formula, space group, method, result, measured
Pr5Ta2O12, C2/m, r²SCAN, net non-4f magnetic moment 0.00 μB per formula unit, -
MgRhIr₂B, "P4/mmm, tetragonal", r²SCAN, 4d-projected electron count per Rh site in the occupied bands 8.3; occupied Rh 4d band center relative to the Fermi level -2.75 eV; 5d-projected electron count per Ir site in the occupied bands 8.0; occupied Ir 5d band center relative to the Fermi level -2.93 eV; 2p-projected electron count per B site in the occupied bands 2.6; occupied B 2p band center relative to the Fermi level -5.19 eV, -
Rb₂Pt₃PuO₁₂, "R3̄m, rhombohedral", r²SCAN, density of states at the Fermi level with spin-orbit coupling 0.19 per eV per atom, -
Ag6AlF12, R-3, HSE06, calculated Eg 0.1 eV, -
TlPO₄·H₂O, "P1̄, triclinic", r²SCAN, V/N 11 A^3/atom, -
C₁₈H₁₆MnN₅O₄, "P1̄, triclinic", r2SCAN+rVV10, bulk modulus divided by modulus of rigidity 2.11; longitudinal elastic wave velocity (vl) 3.92 km s⁻¹; transverse speed of sound 2.11 km s⁻¹; average sound velocity 2.36 km s⁻¹; TD 333 K; minimum lattice thermal conductivity κ_min 1.0 W/(m K), -
Zr₃Mn₇Fe₂, "R3̄m, rhombohedral", r²SCAN, average QTAIM atomic volume of Zr 15.6 Å³; average QTAIM atomic volume of Mn 15.3 Å³; average QTAIM atomic volume of Fe 14.8 Å³, -
AgGa₆, "P4/mmm, tetragonal", r²SCAN, Fermi-level density of states 0.33 per eV per atom, -
Na2Sb(SO4)F3, Cmce, r²SCAN, V/N 14 A^3/atom, volume 13.58 Å³/atom (diffraction)
CaZnPBr, R-3m, r2SCAN+rVV10, average QTAIM atomic volume of Ca 13.3 Å³; average QTAIM atomic volume of Zn 14.0 Å³; average QTAIM atomic volume of P 27.2 Å³; average QTAIM atomic volume of Br 38.8 Å³, -
K₃TaS₄, "Pnma, orthorhombic", r2SCAN+rVV10, bulk modulus B 22 GPa, -
ScPt, "Cmcm, orthorhombic", r²SCAN, imaginary part of the dielectric constant due to interband transitions at 0.5 eV 49; imaginary part of the dielectric constant due to interband transitions at 0.75 eV 32; imaginary part of the dielectric constant due to interband transitions at 1 eV 22; imaginary part of the dielectric constant due to interband transitions at 1.25 eV 20; imaginary part of the dielectric constant due to interband transitions at 1.5 eV 16; imaginary part of the dielectric constant due to interband transitions at 2 eV 18, -